Calculated properties

r2SCAN run on LaAuMgSb2 in P3m1 finished: atomic volume = 30.0 A^3/atom
vdW-DF2 run on Se2 Sn1 in I4̄2d, tetragonal, uniaxially strained by -4.5% along [110] (remark: doubtful: it relaxed to a cell whose proportions differ from the given one's by over 8%) finished: atomic volume = 34.4 A^3/atom [measured: unstrained Se2 Sn1 (P-3m1): volume 25.73 Å³/atom (diffraction)]
PBE0 run on hexagonal CsVCl₃ in P6₃/mmc, hexagonal (remark: not the ground state) finished: atomic volume = 29.3 A^3/atom [measured: volume 27.28 Å³/atom (diffraction)]
r2SCAN run on B2 Ni1 Y1 in Amm2, orthorhombic, pressurized to 6 GPa finished: atomic volume = 13.1 A^3/atom
LDA run on In4PSb3 in R3m, -4.5% biaxial strain in the (0001) plane finished: atomic volume = 29.6 A^3/atom
HSE06 run on Ti3 W5 in P4̄m2, tetragonal finished: atomic volume = 16.1 A^3/atom
PBEsol run on Au2 Cu1 Nb3 Zn6 in Cmmm, orthorhombic finished: atomic volume = 15.0 A^3/atom
optB88-vdW run on Ca1 Co2 P1 Si1 in Fmm2, orthorhombic finished: atomic volume = 14.6 A^3/atom
vdW-DF-cx run on cubic Na₃Sb finished: atomic volume = 26.8 A^3/atom [measured: Na3Sb (P63/mmc): volume 29.48 Å³/atom (diffraction)]
r2SCAN+D3(BJ) run on Ag2InBS4 in I-4 finished: atomic volume = 19.9 A^3/atom
r2SCAN run on Ni2 W1 in Immm, orthorhombic finished: atomic volume = 12.1 A^3/atom
r2SCAN run on Mg2 P2 Sr1 in P3̄m1, trigonal finished: atomic volume = 23.2 A^3/atom
LDA run on Ag1 In1 Se1 Te1 in I2₁2₁2₁, orthorhombic finished: atomic volume = 28.9 A^3/atom
PBEsol run on Ag1 Au5 in Cmmm, orthorhombic, uniaxially strained by -1% along [010] finished: atomic volume = 16.9 A^3/atom
PET-MAD-S 1.6 (machine-learned potential) run on NiAs-type ScTe, uniaxially strained by +1.5% along [112̄0] finished: atomic volume = 26.0 A^3/atom
GFN1-xTB (tight binding) run on 4H-Ge, uniaxially strained by -2.4% along [112̄0] finished: atomic volume = 24.1 A^3/atom [measured: unstrained Ge (Fd-3m): volume 22.63 Å³/atom (298 K, diffraction)]